Computed values

PET-OMat-S (machine-learned potential) gives Ni3Pd [Fm-3m] an average volume per atom of 12.1 Å3/atom.
r²SCAN gives Ni9PtRu2 [P4/mmm] a net magnetic moment μ of 0.97 μB per atom.
Stillinger-Weber (force field) gives zinc-blende cadmium monosulfide ((110) biaxial strain, ε = +1.5%) an average volume per atom of 25.4 Å3/atom. In experiments on unstrained CdS (F-43m), the volume is 24.81 Å³/atom (diffraction).
PBE gives Si4Ge3Sn [Pm] (-1.5% biaxial strain in the (100) plane) a lattice parameter a of 6.665 Å, a cell length b of 3.954 Å, a c-axis length of 6.878 Å, a volumetric mass density of 4.113 g/cm3, an average nearest-neighbour interatomic distance of 2.410 Å and a distance from tin to the closest atom in its first coordination shell of 2.562 Å.
WC predicts that TlBiS2 (thallium bismuth disulfide) [R-3m] ((0001) biaxial strain, ε = -0.75%) (remark: doubtful: the gap is so narrow that the bands may be crossed or inverted) has a calculated energy band gap of 0.11 eV. As measured, unstrained TlBiS2 (R-3m) has a band gap of 0.4 eV.
PBEsol+D3(BJ) predicts that SnC2O6 [C222] has an effective mass of electrons of 0.59 mₑ.
PBE gives HgMn2S3 [Imm2] (without spin polarization) an average DOS within approximately ±0.4 eV of the Fermi level of 0.841 states/eV per atom and an energy difference ΔE with respect to the ferromagnetically initialised state of 658.9 meV per Mn atom.
rev-vdW-DF2 predicts that NbTi3O8 [P2/m] (remark: doubtful) has an average DOS within approximately ±0.4 eV of the Fermi level of 0.331 states/eV per atom.
PBE+rVV10L predicts that wurtzite zinc monoselenide ((0001) biaxial strain, ε = +1%) has a calculated minimum direct band gap of 1.337 eV. As measured, unstrained ZnSe (wurtzite, P63mc) has a band gap of 2.83 eV.
PBE predicts that Pb2ZrRuO6 [P4/mmm] has a volumetric mass density of 8.504 g/cm3, an average nearest-neighbour interatomic distance of 2.184 Å, a lattice parameter a of 4.099 Å, a c-axis length of 8.166 Å and a ⟨d⟩ from the Ru site to its 6 NNs of 2.025 Å.
PET-OMat-S (machine-learned potential) predicts that Cu3Au-type Ag3Au has an average volume per atom of 17.8 Å3/atom.
GLLB-SC predicts that Pb2GeSTe2 [P3m1] has a hole conductivity effective mass (directional harmonic mean) of 0.339 mₑ.
PBE gives NbVO4 [Pmma] an average volume per atom of 17.9 Å3/atom.
GFN1-xTB (tight binding) gives beta-tin germanium an average volume per atom of 19.2 Å3/atom. In experiments on Ge (Fd-3m), the volume is 22.64 Å³/atom (298 K, diffraction).
PBE predicts that Ni5Pt [Cmmm] (↑↓↑↓ spin stacking of (100) planes) (remark: doubtful: the run may have ended in a false, metastable or unconverged electronic or spin state) has a volumetric mass density of 11.59 g/cm3 and an average nearest-neighbour interatomic distance of 2.501 Å.
Stillinger-Weber (force field) predicts that Zn2SSe [R3m] has an arithmetic mean of the Voigt and Reuss shear moduli of 34.29 GPa, a VRH-averaged elastic modulus E of 90.49 GPa and an energy relative to the Cm phase of 3.32 meV/atom.
PET-MAD-S 1.6 (machine-learned potential) predicts that HfTi2N3 [P-3m1] has a C44 of 185.0 GPa, a Poisson's ratio (Voigt–Reuss–Hill average) of 0.246, an aggregate compressional wave velocity VP of 7.173 km/s, a shear sound speed (polycrystalline) of 4.164 km/s and a θD from elastic constants of 633.1 K.
r2SCAN+rVV10 predicts that GeSe2 [P-3m1] has an average DOS within approximately ±0.2 eV of the Fermi level of 0.130 states/eV per atom.
SevenNet-l3i5 (machine-learned potential) gives NbTaSrLi2O7 [Cmcm] an average volume per atom of 12.3 Å3/atom.
SevenNet-l3i5 (machine-learned potential) gives KLiTa2O6 [R3] a lowest ω_opt(Γ) (< 0 if imaginary) of 71.16 1/cm.
LDA gives AlGa3In2Sb6 [Cm] (remark: doubtful: it includes the strain energy of another functional's geometry) a formation energy from the elements of -0.09 eV/atom.
r²SCAN gives Al2Ta7TiC6 [P3m1] an average DOS within approximately ±0.4 eV of the Fermi level of 0.244 states/eV per atom.
r2SCANh gives SnZrPb2Se6 [Cm] a calculated energy band gap of 1.37 eV.
PET-OMat-S (machine-learned potential) gives GaIn2P2As [P3m1] an average volume per atom of 25.6 Å3/atom.